With r²SCAN, we obtain for CoPt (101) [#51] a WF of 4.62 eV. With r²SCAN, we obtain for ScSb₃Te₆ [#166] a r2SCAN electron-phonon coupling constant λ at a doping of 0.05 electrons per atom of 0.31, an α²F-weighted log-average phonon energy from r2SCAN with 0.05 excess electrons per atom of 9.7 meV, a r2SCAN-based critical temperature for superconductivity in anisotropic theory under n-type doping of 0.05 electrons per atom of 0.0 K and a r2SCAN superconducting transition temperature at a doping of 0.05 electrons per atom of 0.0 K. With HSE, we obtain for LaZn₃AlTi₃O₁₂ [#148] a formation energy of -2.71 eV/atom. Calculations on LaSnBi [#63] with r²SCAN yield a density ρ of 8.17 g/cc, an energy relative to the most stable decomposition products of 38 meV/atom, a cohesive energy of the solid of 3.99 eV/atom and a density of states at the Fermi energy of 0.34 per eV per atom. Calculations on SnS2 [Fd-3m] with r2SCAN+rVV10 yield a volume of 23.2 A^3/atom. With r²SCAN, we obtain for MnFeAl2 [Pmmm] a magnetization M of 0.00 μ_B/atom. In the lab, MnFeAl2 (alloy, Pm-3m) shows a saturation moment per atom of 0.44 μB (2 K, SQUID). Calculations on SrCa3Al4Si4 [P-6m2] with r²SCAN yield a density ρ of 2.58 g/cc, an energy relative to the most stable decomposition products of 1 meV/atom and a density of states at the Fermi energy of 0.34 per eV per atom. Calculations on CaCeNb₂O₈ [#5] with GGA-PBEsol yield a magnetization M of 0.00 μ_B/atom. Calculations on TiC₈ (0001) [#191] with r²SCAN yield a γ_surf of 0.74 J/m2. Calculations on Mg₂GaAlO₅ [#46] with r2SCAN, of the electrons alone, at long wavelengths yield a n_max − n_min of 0.040 and a refraction index of 1.802. With r2SCAN+U, we obtain for magnesioferrite (MgFe₂O₄) a G of 74 GPa and a modulus of elasticity of 194 GPa. When MgFe2O4 (alloy, Fd-3m) is measured, the shear modulus is 80.1 GPa (ultrasonics at 300 MPa). Calculations on ScSbO₄ [#65] (temperature: 300) with r²SCAN yield a largest eigenvalue of κ_lat (r2SCAN, phonon BTE, T = 300 K) of 51.17 W/(m·K), an average lattice thermal conductivity κL at 300 K without isotope scattering (Boltzmann transport equation, r2SCAN) of 33.71 W/(m·K), a 4ph scattering rate Γ_4ph normalised by the total rate for heat-carrying modes at 300 K (BTE with r2SCAN force constants) of 3.4 %, a phonon mean-free-path at a normalised accumulated thermal conductivity of 0.5 at 300 K (Peierls–Boltzmann equation, r²SCAN) of 59.2 nm, a r2SCAN phonon thermal conductivity in the a direction at 300 K from Boltzmann transport theory of 29.65 W/(m·K) and a phonon thermal conductivity along b at 300 K from r²SCAN Boltzmann transport calculations of 19.74 W/(m·K). With r²SCAN, we obtain for Ti₅ON₄ [#166] a magnetization M of 0.00 μ_B/atom. With r²SCAN, we obtain for Cs₇B₁₂H₁₂ [#200] a density ρ of 2.18 g/cc, an energy relative to the most stable decomposition products of 17 meV/atom, a cohesive energy of the solid of 3.80 eV/atom and a density of states at the Fermi energy of 0.13 per eV per atom. With GGA-PBEsol, we obtain for Os₄GaSi₃ [#123] a bulk modulus K of 293 GPa. With r²SCAN, we obtain for Al₃Ge₂Sb₃ [#160] a formation energy of -0.15 eV/atom. With r²SCAN, we obtain for LaGaSnO₅ (100) [#55] a γ_surf of 1.07 J/m2. With r2SCAN+U, we obtain for scheelite-type SrMoO₄ a volume of 14.6 A^3/atom. In experiments on it, the volume is 14.55 Å³/atom (diffraction). With r²SCAN, we obtain for Cu2BeO2 [I41/acd] a magnetization M of 0.00 μ_B/atom. Calculations on Be₈BC₃ [#221] with r²SCAN yield a formation energy of -0.15 eV/atom. Calculations on Ni₄TaNb₃Sb₄O₂₄ [#1] with r2SCAN+U yield a volume of 11.2 A^3/atom. With the Bethe-Salpeter equation (on r2SCAN's bands), we obtain for NdAsO4 [P21/c] an Eb^BSE (lowest singlet exciton) of 0.765 eV, an exciton singlet–triplet splitting of 386.9 meV, a first bright exciton's oscillator strength in its most strongly absorbed polarisation of 0.3 per nm³, a total oscillator strength density of the lowest-lying bright exciton of 0.10 per nm³, an energy of the first non-dark singlet exciton relative to the lowest singlet of 0.000 meV and an E(first bright exciton) − E(S1) of 0.000 meV. Calculations on Gd2W2O9 [P21/c] with r²SCAN yield a G of 59 GPa and a modulus of elasticity of 153 GPa. With r²SCAN, we obtain for Po₂Te [#123] a volume of 35.7 A^3/atom.